Simulation summary

1. TaNbS2Se2, sheet, -2% uniaxial strain along a shortest lattice vector: DFT (PBEsol) a-axis length 3.311 Å, lattice parameter b 5.865 Å, mean NN distance 2.494 Å, thickness between the outermost atoms 3.423 Å, shortest bond length from Ta to its first coordination sphere 2.452 Å, largest Ta–ligand distance in the first coordination shell 2.577 Å
2. GeMnO3 in R-3, on the lattice of GeTiO3: rev-vdW-DF2 mean NN distance 1.934 Å, average of the 6 shortest interatomic distances from the Mn site 1.920 Å
3. fcc Cu: LAK electronic density of states near the Fermi level (within about 0.4 eV) 0.300 states/eV per atom
4. MnFe3Ni12 in P4/mmm, +0.8% biaxial strain in the (001) plane: SevenNet-0 (machine-learned potential) ΔE vs. the undeformed cell 0.783 meV per atom, average in-plane normal stress (+ tensile, − compressive) 1.392 GPa
5. Hf8C5 in R-3m, on the lattice of Ti8C5: DFT (PBE) mean NN distance 2.159 Å, mean first-shell distance ⟨R⟩ for the Hf site 2.160 Å
6. tetragonal PbTiO3 in P4mm: DFT (PBEsol) minimum optical phonon frequency ω_min at the Γ point (imaginary modes negative) 89.35 cm-1, one-third of the trace of the high-frequency dielectric tensor 7.191, directionally averaged long-wavelength refractive index 2.682, optical birefringence (extraordinary minus ordinary) -0.111 [lab value: electronic permittivity 6.25, refractive index 2.668 (ceramic, at 633 nm, 300 K, ellipsometry)]
7. ZnSnS2, two-dimensional structure: DFT-LDA (remark: doubtful) ionization potential 5.81 eV
8. Hf8C3N3 in Cm, Cm order with 67% unlike pairs: MS2 (remark: doubtful: it includes the strain energy of another functional's geometry) ΔHf -1.24 eV/atom
9. zinc-blende CdTe, -1% uniaxial strain along [111]: bond-order (force field) ΔE vs. the undeformed cell 0.536 meV per atom, uniaxial stress (+ tensile, − compressive) -0.501 GPa
10. PbO-type FeSe: rVV10 (remark: not the ground state; doubtful) ρ_calc 5.953 g/cc, mean NN distance 2.323 Å, a-axis length 3.692 Å, unit cell dimension c 5.518 Å, average of the 4 shortest interatomic distances from the Se site 2.323 Å [lab value: density 6.7 g/cm³ (300 K), a = 3.773, c = 5.529 Å (alpha, PbO (B10) type, X-ray diffraction)]
11. AlB7N8 in Cmm2, -1% uniaxial strain along [100]: GFN1-xTB (tight binding) (remark: doubtful) conduction-band effective mass 1.19 m_e
12. WRe3O12 in Pmm2, +0.8% uniaxial strain along [100]: rVV10 calculated energy band gap 0.00 eV